DFT results

PdRhIn₂ intermetallic (space group No. 225) by r2SCAN => calculated band gap 0.00 eV
Ti₂VAl₂ intermetallic (space group No. 38) by HSE06 => calculated band gap 0.00 eV
MgTiGa₂ intermetallic (space group No. 123) by r2SCAN => energy of formation -0.35 eV per atom
platinum diantimonide (space group No. 58) by HSE06 => energy of formation -0.61 eV per atom [experimental value: PtSb2 (Pa-3): formation enthalpy = -159.6 kJ/mol (powder, high-temperature direct synthesis calorimetry)]
In₆P₅Sb (space group No. 156) by PBEsol => volume 26.8 Å³ per atom
LuRuZn₂ intermetallic (space group No. 139) by PBEsol => resistivity at 300 K 14.0 μΩ cm
strontium zinc copper oxide Sr₂ZnCuO₄ (space group No. 38) by HSE06 => volume 13.7 Å³ per atom
zinc-blende boron phosphide, -1.2% biaxial strain in the (111) plane by PET-MAD-S 1.6 (machine-learned potential) => energy relative to the unstrained cell 4.722 meV/atom, mean in-plane stress, positive in tension -5.601 GPa
magnesium scandium hafnium oxide MgSc₂HfO₆ (space group No. 148) by HSEsol => elastic constant C13 42.53 GPa, elastic constant C33 152.9 GPa, elastic constant C44 45.36 GPa, Poisson's ratio (Hill average) 0.249, longitudinal speed of sound in a polycrystal 6.582 km/s, transverse speed of sound in a polycrystal 3.805 km/s
K₂HfTeO₆ (space group No. 225), +2.4% uniaxial strain along [001] by HSE06+BSE => binding energy of the lowest direct exciton 0.634 eV, refractive index at 589 nm with excitons 2.039
TaCu₂ intermetallic (space group No. 191) by PBEsol => elastic constant C13 106.4 GPa, elastic constant C33 388.9 GPa, elastic constant C44 57.40 GPa, Drude plasma energy (mean over directions) 4.863 eV, Drude plasma energy (in the basal plane) 2.758 eV, Drude plasma energy (along c) 7.466 eV
LaPd₄Zn intermetallic (space group No. 65), -3% biaxial strain in the (100) plane by AM05 => density of states within about 0.2 eV of the Fermi level 0.366 states/eV per atom